{"formula": "Er2MgSe4 spinel", "xc": "r2SCAN+rVV10", "remark": "4f moments left out", "net magnetization [μB/atom]": 0.00}
{"formula": "OsRh36Sn23", "sg": "R3", "xc": "r²SCAN", "remark": "the magnetic order is undecided", "largest atomic magnetic moment [μB]": 1.34, "magnetisation μ_0M [T]": 0.03, "abs((N_↑ − N_↓)/(N_↑ + N_↓)) at E_F [%]": 0.00, "lowest energy among non-FM spin configurations, referenced to FM [meV per magnetic atom]": 3}
{"formula": "MgAg3In3", "sg": "Ia-3d", "xc": "r²SCAN", "net magnetization [μB/atom]": 0.00}
{"formula": "UVC2", "sg": "Pnma", "case": "(011) surface plane", "xc": "r²SCAN", "work function [eV]": 2.45}
{"formula": "ordered Sr0.5Ca0.5O", "sg": "I41/amd", "case": "(100) surface plane", "xc": "r²SCAN", "E_vac − E_VBM [eV]": 3.90}
{"formula": "Zr3Ge2", "sg": "P4/mbm", "case": "(211) surface", "xc": "r²SCAN", "surface energy σ [J/m2]": 1.79}
{"formula": "Ta5N6", "sg": "P63/mcm", "xc": "PBEsol", "atomic volume [Å³ per atom]": 10.9, "experiment": "volume 10.92 Å³/atom (diffraction)"}
{"formula": "TaNiB", "sg": "Cmcm", "case": "(010) surface, no spin", "xc": "r2SCAN+rVV10", "surface energy σ [J/m2]": 3.39}